{"formula": "ZnTa3B8", "sg": "No. 191", "case": "on the lattice of MgTa3B8", "xc": "HSE06", "density of states within about 0.4 eV of the Fermi level [states/eV per atom]": 0.198}
{"formula": "W2ZnO4", "sg": "No. 227", "case": "-2.25% biaxial strain in the (111) plane, other dimensions held", "xc": "vdW-DF3-opt2", "density of states within about 0.4 eV of the Fermi level [states/eV per atom]": 0.368}
{"formula": "SrMg2PtSn", "sg": "No. 42", "xc": "HSE03", "density of states within about 0.4 eV of the Fermi level [states/eV per atom]": 0.439}
{"formula": "ScRh2PtB", "sg": "No. 123", "xc": "mBEEF", "density of states within about 0.4 eV of the Fermi level [states/eV per atom]": 0.148}
{"formula": "ScTe2", "sg": "No. 12", "xc": "AM05", "density of states within about 0.4 eV of the Fermi level [states/eV per atom]": 0.364}
{"formula": "Ca3As2P", "sg": "No. 189", "case": "-1.5% uniaxial strain along [0001]", "xc": "PBEsol", "density of states within about 0.4 eV of the Fermi level [states/eV per atom]": 0.104, "energy relative to the unstrained cell [meV/atom]": 1.579, "uniaxial stress, positive in tension [GPa]": -1.374}
{"formula": "Hf4S3Se2Te3", "sg": "No. 156", "xc": "SCAN+rVV10", "density of states within about 0.4 eV of the Fermi level [states/eV per atom]": 0.351}
{"formula": "Sr5CaAg4Zn2", "sg": "No. 12", "case": "at 4 GPa", "xc": "HSE06", "density of states within about 0.4 eV of the Fermi level [states/eV per atom]": 0.643}
{"formula": "InAs", "sg": "No. 194", "xc": "HISS", "density of states within about 0.4 eV of the Fermi level [states/eV per atom]": 0.302, "highest zone-centre vibration of the computed cell [cm⁻¹]": 171.0}
{"formula": "V6C3N2", "sg": "No. 12", "case": "on the lattice of Ti6C3N2", "xc": "PBEsol", "density of states within about 0.4 eV of the Fermi level [states/eV per atom]": 0.688}
{"formula": "HfZr2Ir6Pt3", "sg": "C2/m", "xc": "rev-vdW-DF2", "density of states within about 0.4 eV of the Fermi level [states/eV per atom]": 0.538}
{"formula": "Sc2IrNi", "sg": "No. 65", "xc": "LDA", "density of states within about 0.4 eV of the Fermi level [states/eV per atom]": 0.572}
{"formula": "V4CrMo5", "sg": "No. 38", "xc": "r2SCAN", "density of states within about 0.4 eV of the Fermi level [states/eV per atom]": 0.656, "highest zone-centre vibration of the computed cell [cm⁻¹]": 306.2, "energy of mixing from V2Cr3 and V2Mo3 in the I4/mmm structure [meV/atom]": 20.86}
{"formula": "Pb4Ir2Pt2C3N", "sg": "No. 69", "xc": "optB86b-vdW", "density of states within about 0.4 eV of the Fermi level [states/eV per atom]": 0.391}
{"formula": "MnZn4", "sg": "Im-3m", "xc": "LDA", "remark": "not the ground state", "density of states within about 0.4 eV of the Fermi level [states/eV per atom]": 0.772, "largest spin moment on one atom [μB]": 2.668}
{"formula": "MnV2O4", "sg": "Fd-3m", "case": "on the lattice of ZnV2O4", "xc": "r2SCAN", "density of states within about 0.4 eV of the Fermi level [states/eV per atom]": 0.563, "spin polarisation near the Fermi level [%]": 97.78, "largest spin moment on one atom [μB]": 4.091, "observed": "MnV2O4 (Fd-3m): ordered moment 4.2 μB (for Mn, roughly, at 5 K, by neutron diffraction, on a powder)"}
{"formula": "Hf6Mo3Tl2In", "sg": "No. 65", "xc": "r2SCAN", "density of states within about 0.4 eV of the Fermi level [states/eV per atom]": 0.511, "highest zone-centre vibration of the computed cell [cm⁻¹]": 212.5, "energy of mixing from Hf2MoIn and Hf2MoTl in the P4/mmm structure [meV/atom]": 1.106}
{"formula": "K3MgCoBiO6", "sg": "No. 5", "xc": "PBEsol+SOC", "density of states within about 0.4 eV of the Fermi level [states/eV per atom]": 0.282, "largest spin moment on one atom [μB]": 2.579, "largest orbital moment on one atom, in size [μB]": 0.254}
{"formula": "TaNb2Mo2Rh", "sg": "I4mm", "case": "at 4 GPa", "xc": "N12", "density of states within about 0.4 eV of the Fermi level [states/eV per atom]": 0.707}
{"formula": "Y3Zn2Ga", "sg": "C2/m", "xc": "PBEsol", "density of states within about 0.4 eV of the Fermi level [states/eV per atom]": 0.792}
{"formula": "Hg2IrCu3", "sg": "No. 166", "xc": "HSE06", "density of states within about 0.4 eV of the Fermi level [states/eV per atom]": 0.282, "highest zone-centre vibration of the computed cell [cm⁻¹]": 295.1}
{"formula": "In2ScTi5Ag4", "sg": "No. 139", "xc": "HISS", "density of states within about 0.4 eV of the Fermi level [states/eV per atom]": 0.442, "spin polarisation near the Fermi level [%]": 3.29, "largest spin moment on one atom [μB]": 1.631}
{"formula": "B5N3AsP", "sg": "No. 38", "xc": "HISS+SOC", "density of states within about 0.4 eV of the Fermi level [states/eV per atom]": 0.102}
{"formula": "CoNi3Si8", "sg": "No. 221", "case": "-2.25% uniaxial strain along [110]", "xc": "BEEF-vdW", "density of states within about 0.4 eV of the Fermi level [states/eV per atom]": 0.196, "energy relative to the unstrained cell [meV/atom]": 4.233, "uniaxial stress, positive in tension [GPa]": -4.387}